DFT results

cubic BaMgYTaO6 (space group F-43m) by optB86b-vdW -> m_e* 0.71 mₑ
hexagonal lanthanum yttrium oxide (LaYO3) (space group P-6m2), (0001) plane strained biaxially by +1.6% by HSE06 hybrid DFT -> m_e* 0.52 mₑ
monoclinic gold bismuth oxide (AuBi3O6) (space group P2/m) by MGGAC -> m_e* 1.08 mₑ
triclinic C6H8O4 (space group P1), pressurized to 3 GPa by PBEsol+D3(BJ) (remark: doubtful: the cell's symmetry or starting geometry may have kept it from a lower structure) -> m_e* 2.43 mₑ
rhombohedral scandium aluminum nitride (ScAl3N4) (space group R3m) by DFT (PBEsol) -> m_e* 1.06 mₑ
monoclinic lanthanum aluminum titanium oxide (LaAlTiO5) (space group C2/c), (001) plane strained biaxially by -1.5% by DFT (PBEsol) (remark: doubtful) -> m_e* 3.17 mₑ
trigonal WMoAs2Br2 (space group P3m1), (0001) plane strained biaxially by +1% by rev-vdW-DF2 -> m_e* 0.49 mₑ
hcp Ar (space group P63/mmc), at 1 GPa by rVV10 -> m_e* 0.50 mₑ [measured: Ar (solid, Fm-3m) at ambient pressure: electron mass = 0.45 m_e (from Wannier series of CH3I impurity, impurity exciton spectra)]
36H-SiC (space group P3m1), uniaxial ε_[0001] = +4.5%, ε_⊥ = 0 by r2SCAN meta-GGA -> m_e* 0.57 mₑ [measured: unstrained SiC (alpha, wurtzite, P63mc): electron mass = 0.6 m_e (300 K)]
triclinic HfZr2S5Te (space group P1), (001) plane strained biaxially by -2% by r²SCAN+D3(BJ) (remark: doubtful) -> m_e* 0.52 mₑ
hexagonal diamond Si by DFT-LDA (remark: doubtful: the gap is so narrow that the bands may be inverted) -> m_e* 0.27 mₑ [measured: Si (Fd-3m): electron mass = 0.26 mₑ (a conductivity mass)]
C8H7BrO2 (space group P-1), at 8 GPa by HSE06+D3(BJ) (remark: doubtful: the cell isn't fully relaxed) -> m_e* 2.97 mₑ